crystal  space group  system  theory  remark  result  experimental value
Ni$_3$PtFe$_8$  P$\bar{3}$m1, No. 164  +1.5% uniaxial strain parallel to [0001]  EAM (force field)  -  mean atomic volume 12 Å³ per atom  -
KCoF$_3$ (potassium cobalt fluoride)  P4/mmm, No. 123  at a pressure of 6 GPa  GGA-PBEsol  -  net magnetization 0.0 μ_B/atom  -
SnK$_2$BrClI$_4$  I4mm, No. 107  -  r²SCAN  -  mean atomic volume 39 Å³ per atom  -
SnCuAg$_2$  Pm, No. 6  -  PET-MAD-S 1.6 (machine-learned potential)  without LO-TO splitting  maximum zone-center phonon frequency (no LO-TO splitting) 173 cm^-1  -
PdS2  Pbca  -1% biaxial strain in the (001) plane  PBE+D3(BJ)  -  length of lattice vector a 5.455 angstrom; cell length b 5.520 angstrom; lattice constant c 7.261 angstrom; crystallographic density D$_x$ 5.180 g/cm^3; average distance from each atom to its closest neighbor 2.160 angstrom; minimum first-shell coordination distance d$_{min}$ of Pd 2.321 angstrom  PdS2 (Pbca): a = 5.46, b = 5.541, c = 7.531 Å (powder, on the paper's own axes); unstrained PdS2 (orthorhombic, Pbca): density 4.71 g/cm³
ordered Ti$_{0.5}$Hf$_{0.5}$O$_2$  Cmmm, No. 65  (001) biaxial strain, ε = +0.8%  GGA-PBEsol  -  CBM effective mass 0.96 m_0  -
YCrO$_3$ (yttrium chromite)  R$\bar{3}$c, No. 167  biaxially strained by -1.5% in the (0001) plane, cell otherwise fixed  GGA-PBE  -  average distance from each atom to its closest neighbor 2.001 angstrom; minimum first-shell coordination distance d$_{min}$ of Y 2.202 angstrom; distance from yttrium to the furthest atom in its first coordination sphere 2.202 angstrom  -
GeSi$_2$N$_4$  Cc, No. 9  (010) biaxial strain, ε = +1%  HSE06@PBE  -  calculated direct band gap 4.542 eV  -